Crystal  Symmetry  System  Theory  Remark  Result  lab value
AlAs3Ga3P  P3m1, No. 156  (0001) plane strained biaxially by +1%  r²SCAN+D4  -  energy relative to the unstrained cell 2.531 meV/atom; mean in-plane stress, positive in tension 1.816 GPa  -
CaOBr  C2/m  -  r²SCAN+D3(BJ)  without LO-TO splitting  highest zone-center phonon 879 cm⁻¹  -
MgPb3S4  C2/m, No. 12  -  GGA-PBEsol  -  hole mass (harmonic mean over directions) 0.218 m_e; shear modulus (Hill average) 31.19 GPa; Young's modulus (Hill average) 79.56 GPa; Poisson's ratio (Hill average) 0.276; longitudinal speed of sound in a polycrystal 3.853 km/s  -
NaCl-type indium(III) arsenide  -  -  optB88-vdW  -  density of states within about 0.2 eV of the Fermi level 0.636 states/eV per atom; mean Fermi velocity 7.869 10⁵ m/s  -
magnesium metagermanate  Pmma, No. 51  -  HSE06+D3(BJ)  -  calculated band gap 3.65 eV  MgGeO3 (Pbca): optical gap = 5.68 eV (polycrystal, 295 K, diffuse reflectance)
Al4Ca3Cd2  P-62m, No. 189  -  GGA-PBEsol  -  lowest optical phonon at the zone centre (negative if imaginary) 82.71 cm⁻¹; resistivity from phonons at 300 K (in the basal plane) 36.25 μΩ cm; resistivity from phonons at 300 K (along c) 18.69 μΩ cm; electron-phonon coupling constant λ 0.317; electrons' mean free path at 300 K 7.979 nm  -
LaAgSeTe  R-3m  -  r²SCAN  -  lattice constant a 4.805 Å; lattice constant c 35.72 Å; density 6.325 g/cm³; mean distance to the nearest neighbour 2.908 Å  -
C4CrSi2W  P3m1, No. 156  -  rev-vdW-DF2  doubtful: it includes the strain energy of another functional's geometry  formation energy 0.21 eV per atom  -
B2 InRh  -  (001) plane strained biaxially by -3%  BEEF-vdW  -  volume 17.2 Å³ per atom  unstrained InRh (Pm-3m): volume = 16.32 Å³/atom (diffraction)
Al2GaY  P4/mmm, No. 123  -  HSE06  -  lowest optical phonon at the zone centre (negative if imaginary) 106.6 cm⁻¹  -
D03 triiron aluminide  -  -  HSE06  without LO-TO splitting  highest zone-center phonon 295 cm⁻¹  -
C3CdMg2N6  C2/m, No. 12  -  GGA-PBEsol  -  longitudinal speed of sound in a polycrystal 6.399 km/s; transverse speed of sound in a polycrystal 2.869 km/s; elastic Debye temperature 426.2 K  -
wurtzite indium(III) phosphide  -  uniaxial [1-100] strain of +1.5%, laterally clamped  r²SCAN  without LO-TO splitting  highest zone-center phonon 327 cm⁻¹  unstrained InP (zinc blende (B3), F-43m): highest zone-centre phonon = 306.9 cm⁻¹ (confocal micro-Raman)
CoNbNiSi2  F222, No. 22  -  HSE06  -  density of states within about 0.4 eV of the Fermi level 0.255 states/eV per atom; spin polarisation near the Fermi level -38.69 %; largest spin moment on one atom 1.480 μB  -
MgNa2SiTe4  I-42m, No. 121  -  MACE-MPA-0 (machine-learned potential)  -  elastic constant C11 23.48 GPa; elastic constant C12 23.52 GPa; elastic constant C13 13.05 GPa; elastic constant C33 63.14 GPa; elastic constant C44 8.08 GPa  -
VAu4  I4/mmm  +3% biaxial strain in the (001) plane  HSE03  -  density of states within about 0.2 eV of the Fermi level 0.479 states/eV per atom; energy relative to the unstrained cell 9.926 meV/atom; mean in-plane stress, positive in tension 2.991 GPa  -
alpha-SrSiO3  C2/c  -0.8% biaxial strain in the (100) plane  r²SCAN50  -  calculated band gap 9.69 eV  -
Ge2NiPtSi2  R-3m, No. 166  -  HISS  -  volume 15.3 Å³ per atom  -
MgPb2S2Se  I4/mmm, No. 139  pressure: 8 GPa  GGA-PBEsol  -  volume 21.6 Å³ per atom  -
CsRbGeBr4  I4mm  -2% biaxial strain in the (110) plane  r²SCAN  -  calculated smallest direct gap 1.292 eV  -
BaNa2O2  P-3m1, No. 164  -  BEEF-vdW  -  electron effective mass 0.38 electron masses  -
CuGaSn  Fmmm, No. 69  -  r²SCAN  -  lattice constant a 5.262 Å; lattice constant b 8.997 Å; lattice constant c 9.085 Å; density 7.782 g/cm³; mean distance to the nearest neighbour 2.703 Å  -
AsLi2NbO6  R-3, No. 148  -  LDA  -  calculated smallest direct gap 3.275 eV  -
HfS5SeZr2  P3m1, No. 156  -  rev-vdW-DF2  -  hole mass (harmonic mean over directions) 0.298 m_e  -
Ga3InN4  P-43m, No. 215  -  PET-OMAD-S (machine-learned potential)  -  longitudinal speed of sound in a polycrystal 6.564 km/s; transverse speed of sound in a polycrystal 3.593 km/s; elastic Debye temperature 516.1 K  -
CaCu4Sn  F-43m  -  MACE-MPA-0 (machine-learned potential)  -  volume 16.0 Å³ per atom  -
CdF6KSc  P312, No. 149  -  HSE06  -  lowest optical phonon at the zone centre (negative if imaginary) 74.02 cm⁻¹  -
NaSbSr  F-43m, No. 216  -  SCAN  -  volume 36.8 Å³ per atom  -
CuNb2O6  P-1  -  vdW-DF-cx+U  not the ground state; doubtful  hole mass (harmonic mean over directions) 1.388 m_e  -
Bi3CsSn4  P4/mmm, No. 123  -  AM05  without LO-TO splitting  highest zone-center phonon 140 cm⁻¹  -
AgCu  Pm-3m  on the lattice of PdCu  HSE06  -  density of states within about 0.2 eV of the Fermi level 0.227 states/eV per atom  -
F6MnV  R-3, No. 148  -  r²SCAN+rVV10  not the ground state  volume 12.3 Å³ per atom  -